Computed values

r2SCAN meta-GGA predicts that rhombohedral ZrVB2O6 [R-3] has a largest atom-resolved magnetic moment of 2.28 Bohr magnetons, a saturation magnetization of 0.00 T and an energy by which FM order is favored over the best competing order of -5 meV per magnetic atom.
As measured, Mn2N (Pbcn) has an ordered moment of 1.6 μB (orthorhombic, for Mn, 120 K). r2SCAN meta-GGA gives ζ-Mn2N [Pbcn] a largest atom-resolved magnetic moment of 3.20 Bohr magnetons, a saturation magnetization of 0.00 T, an absolute spin polarisation at the Fermi level of 0.00 % and an energy by which FM order is favored over the best competing order of -184 meV per magnetic atom.
Measurements on Ta2NiO6 (P42/mnm) find an ordered moment of 1.6 μB (for Ni, 1.5 K, neutron powder diffraction). r2SCANh predicts that orthorhombic Ta2NiO6 [Pbcn] has a largest atom-resolved magnetic moment of 1.70 Bohr magnetons, a saturation magnetization of 0.00 T and an energy by which FM order is favored over the best competing order of -5 meV per magnetic atom.
r2SCAN meta-GGA predicts that CaHo6FeNi8Sb8 [F-43m] (remark: 4f moments left out; the magnetic order is undecided) has a largest atom-resolved magnetic moment of 3.43 Bohr magnetons, a saturation magnetization of 0.00 T, an absolute spin polarisation at the Fermi level of 0.00 % and an energy by which FM order is favored over the best competing order of -3 meV per magnetic atom.
r2SCAN meta-GGA gives double perovskite GdBa2SbO6 (remark: the magnetic order is undecided) a largest atom-resolved magnetic moment of 6.83 Bohr magnetons, a saturation magnetization of 0.53 T and an energy by which FM order is favored over the best competing order of 0.0 meV per magnetic atom.
r2SCAN meta-GGA gives orthorhombic CoFe3Pa2 [Pmna] (remark: the magnetic order is undecided) a largest atom-resolved magnetic moment of 2.48 Bohr magnetons, a saturation magnetization of 0.04 T and an absolute spin polarisation at the Fermi level of 4 %.
r2SCAN meta-GGA gives Sr3Mn2O7 [I4/mmm] a largest atom-resolved magnetic moment of 2.41 Bohr magnetons, a saturation magnetization of 0.00 T and an energy by which FM order is favored over the best competing order of -80 meV per magnetic atom.
r2SCAN meta-GGA gives LiMnCoSb [F-43m] a largest atom-resolved magnetic moment of 3.72 Bohr magnetons, a saturation magnetization of 0.85 T, an absolute spin polarisation at the Fermi level of 100 % and an energy by which FM order is favored over the best competing order of 131 meV per magnetic atom.
r2SCAN+U predicts that cubic Ni5SiO8 [F-43m] has a largest atom-resolved magnetic moment of 1.87 Bohr magnetons, a saturation magnetization of 0.35 T, an absolute spin polarisation at the Fermi level of 100 % and an energy by which FM order is favored over the best competing order of -124 meV per magnetic atom.
HSE06 hybrid DFT gives NbMoO4 [P-421m] a largest atom-resolved magnetic moment of 1.60 Bohr magnetons, a saturation magnetization of 0.00 T and an energy by which FM order is favored over the best competing order of -24 meV per magnetic atom.
r2SCAN meta-GGA gives rhombohedral Mn2LiTe3 [R3m] (remark: the magnetic order is undecided) a largest atom-resolved magnetic moment of 4.29 Bohr magnetons, a saturation magnetization of 0.29 T and an absolute spin polarisation at the Fermi level of 100 %.
r2SCAN+U predicts that monoclinic TiCrO3 [C2] has a largest atom-resolved magnetic moment of 2.42 Bohr magnetons, a saturation magnetization of 0.00 T and an energy by which FM order is favored over the best competing order of -33 meV per magnetic atom.
r2SCAN meta-GGA predicts that cubic MoBaO3 has a largest atom-resolved magnetic moment of 0.82 Bohr magnetons, a saturation magnetization of 0.00 T, an absolute spin polarisation at the Fermi level of 0.00 % and an energy by which FM order is favored over the best competing order of -112 meV per magnetic atom.
r2SCAN+rVV10 gives CsTl3Mn2Sn2Te8 [P222] a largest atom-resolved magnetic moment of 4.43 Bohr magnetons, a saturation magnetization of 0.00 T and an energy by which FM order is favored over the best competing order of -16 meV per magnetic atom.
Measurements on MnB2 (P6/mmm) find an ordered moment of 2.6 μB (powder, for Mn, neutron diffraction) and a saturation moment per atom of 0.0633 μB (AlB2 type). r2SCAN meta-GGA predicts that AlB2-type MnB2 has a largest atom-resolved magnetic moment of 2.92 Bohr magnetons, a saturation magnetization of 0.00 T, an absolute spin polarisation at the Fermi level of 0.00 % and an energy by which FM order is favored over the best competing order of -209 meV per magnetic atom.
r2SCAN meta-GGA gives cubic CrKCs2F6 [Fm-3m] (remark: the magnetic order is undecided) a largest atom-resolved magnetic moment of 2.40 Bohr magnetons, a saturation magnetization of 0.19 T and an energy by which FM order is favored over the best competing order of 0.0 meV per magnetic atom.
r2SCAN meta-GGA predicts that cubic Pt2Pb2O7 [Fd-3m] has a largest atom-resolved magnetic moment of 0.17 Bohr magnetons, a saturation magnetization of 0.05 T, an absolute spin polarisation at the Fermi level of 60 % and an energy by which FM order is favored over the best competing order of 8 meV per magnetic atom.
r2SCAN+U gives monoclinic Ni5O8 [C2/m] a largest atom-resolved magnetic moment of 1.66 Bohr magnetons, a saturation magnetization of 0.00 T and an energy by which FM order is favored over the best competing order of -80 meV per magnetic atom.
r2SCAN meta-GGA predicts that cubic MoVBa2O6 [Fm-3m] has a largest atom-resolved magnetic moment of 1.58 Bohr magnetons, a saturation magnetization of 0.00 T, an absolute spin polarisation at the Fermi level of 0.00 % and an energy by which FM order is favored over the best competing order of -156 meV per magnetic atom.
r2SCAN+U gives hexagonal CoPbSiO4 [P63] (remark: the magnetic order is undecided) a largest atom-resolved magnetic moment of 2.51 Bohr magnetons, a saturation magnetization of 0.00 T and an energy by which FM order is favored over the best competing order of -2 meV per magnetic atom.
r2SCAN+U gives Cu2Pd3O8 [P-1] a largest atom-resolved magnetic moment of 0.67 Bohr magnetons, a saturation magnetization of 0.00 T and an energy by which FM order is favored over the best competing order of -58 meV per magnetic atom.
r2SCAN+U predicts that MnFeO3 [P21] has a largest atom-resolved magnetic moment of 3.88 Bohr magnetons, a saturation magnetization of 0.33 T and an energy by which FM order is favored over the best competing order of -127 meV per magnetic atom.
r2SCAN meta-GGA predicts that Ta2CoNi4 [C2/m] has a largest atom-resolved magnetic moment of 1.37 Bohr magnetons, a saturation magnetization of 0.00 T, an absolute spin polarisation at the Fermi level of 0.00 % and an energy by which FM order is favored over the best competing order of -11 meV per magnetic atom.
r2SCAN meta-GGA predicts that cubic Gd2Te2O7 [Fd-3m] (remark: the magnetic order is undecided) has a largest atom-resolved magnetic moment of 6.87 Bohr magnetons, a saturation magnetization of 0.00 T and an energy by which FM order is favored over the best competing order of -2 meV per magnetic atom.